Calculated properties

## SrEuNiO2Br2 [I4mm]
r2SCAN+U results
ΔEf: -2.26 eV per atom

## Cs3SrMg2H9 [P-3m1]
DFT-HSE06 results
calculated min. direct gap: 3.97 eV
calculated band gap with SOC: 3.91 eV

## B19 IrMo
DFT-r2SCAN results
average Bader volume of Mo: 12.6 Å3
average Bader volume of Ir: 16.9 Å3

## TaNiSe3 [Ama2]
r2SCAN+rVV10 results
average Bader volume of Ni: 12.8 Å3
average Bader volume of Ta: 13.2 Å3
average Bader volume of Se: 27.4 Å3

## Pt2Ge [I4/mmm]
DFT-r2SCAN results
mean Bader charge on platinum atoms: -0.43 e
mean Bader charge on germanium atoms: 0.86 e

## MnTe8Zr4 [C2/m, monoclinic]
r2SCAN+rVV10 results
average Bader volume of Mn: 13.3 Å3
average Bader volume of Zr: 15.3 Å3
average Bader volume of Te: 37.0 Å3

## GeKS4Y [P2_1, monoclinic]
DFT-HSE06 results
calculated min. direct gap: 3.54 eV
calculated band gap with SOC: 3.44 eV
experiment: band gap = 3.15 eV

## CaO7P2Pd [Imma, orthorhombic]
DFT-r2SCAN results
effective mass of electrons: 4.70 m₀